[N12] orthorhombic BaSb₂O₆ (barium metaantimonate) (Pbam, orthorhombic): E_form = -1.9 eV atom⁻¹
[DFT-HSE06] tetragonal RbNa₄CuO₂Se (P4/mmm, tetragonal): volume = 22 Å³/atom
[DFT-r2SCAN] CuNiGe3O8 (Cm) (remark: without LO-TO splitting): maximum zone-center phonon frequency (no LO-TO splitting) = 747 1/cm
[r²SCAN+D3(BJ)] rhombohedral MgGa₂Te₄ (R3̄m, rhombohedral): lowest zone-center optical phonon frequency (negative if imaginary) = 28.74 1/cm
[mBEEF] tetragonal ordered PbS₀.₄Se₀.₆ (I4/mmm, tetragonal): E_form = -0.5 eV atom⁻¹
[DFT-HSE06] CdHfN2 (R-3m): calculated minimum vertical band gap = 2.064 eV
[DFT (LDA)] orthorhombic ScVO₄ (scandium orthovanadate) (Cmcm, orthorhombic): average ε_∞ = 4.527, orientationally averaged refractive index in the long-wavelength limit = 2.128
[DFT (LDA)] rhombohedral ordered Cd₀.₇₅Zn₀.₂₅S₀.₇₅Se₀.₂₅ (R3m, rhombohedral): volume = 23 Å³/atom
[rVV10] In2PbF4 (I4/mmm): elastic constant C13 = 18.50 GPa, elastic constant C33 = 32.17 GPa, elastic constant C44 = 17.21 GPa, Poisson's ratio ν_H in the Hill approximation = 0.280
[MACE-MPA-0 (machine-learned potential)] ThCr2Si2-type LaCo2P2 (I4/mmm), at 2 GPa: volume = 16 Å³/atom
[r²SCAN+rVV10] monoclinic Hf₂ZrMoSe₈ (C2/m, monoclinic) (remark: not the ground state; doubtful: two programs disagree under rVV10): net spin moment = 0.2 μB/atom
[DFT-HSE06] CaZn2P2 (P-3m1), +4.5% uniaxial strain along [11-20]: calculated band gap = 1.0 eV
[MS2] cubic CsRb₂As (Fm3̄m, cubic): E_form = -0.3 eV atom⁻¹
[DFT-HSE06] Sn3Ge3Si2 (R3m): density of states N(E) averaged over approximately E_F ± 0.2 eV = 0.073 states/eV per atom
[DFT-HSE06] monoclinic VTaGe₄ (C2/m, monoclinic): lowest zone-center optical phonon frequency (negative if imaginary) = 133.8 1/cm
[LDA (VWN)] Mo2Pb3Sb (Fmm2): density of states N(E) averaged over approximately E_F ± 0.2 eV = 0.670 states/eV per atom
[DFT-HSE06] Zn4SSe2Te (P-4m2) (remark: doubtful): reciprocal of the direction-averaged inverse hole effective mass = 0.323 m₀
[optB88-vdW] trigonal Ta₃TiC₂Sn₂ (P3m1, trigonal) (remark: doubtful: it includes the strain energy of another functional's geometry): E_form = -0.5 eV atom⁻¹
[DFT-PBEsol] monoclinic Li₂BiSbS₄ (P2/m, monoclinic): electron band mass = 0.26 m₀
[DFT-r2SCAN] rhombohedral PdPtF₆ (R3̄, rhombohedral): lattice parameter c = 14.48 Å, mass density = 6.511 g cm⁻³, average nearest-neighbor distance = 1.988 Å; vs measured: a = 5.04, c = 14.18 Å (LiSbF6 type)
[DFT-r2SCAN] tetragonal ordered Rb₀.₅Na₀.₅GaSi (P4mm, tetragonal) (remark: doubtful): density of states N(E) averaged over approximately E_F ± 0.2 eV = 0.125 states/eV per atom
[MACE-MPA-0+D3(BJ) (machine-learned potential)] ramsdellite titania: volume = 11 Å³/atom; vs measured: volume 11.43 Å³/atom (diffraction)
[HSEsol] monoclinic La₃Y₂Si₂O₁₂ (C2/m, monoclinic): density of states N(E) averaged over approximately E_F ± 0.4 eV = 0.327 states/eV per atom
[DFT-PBEsol] rhombohedral AuInTe₂ (R3m, rhombohedral) (remark: doubtful): phonon-limited in-plane resistivity ρ_ab at 300 K = 101.5 uOhm cm, phonon-limited resistivity along the c axis at 300 K = 151.3 uOhm cm, λ_ep = 0.349, conduction-electron mean free path at 300 K = 6.138 nm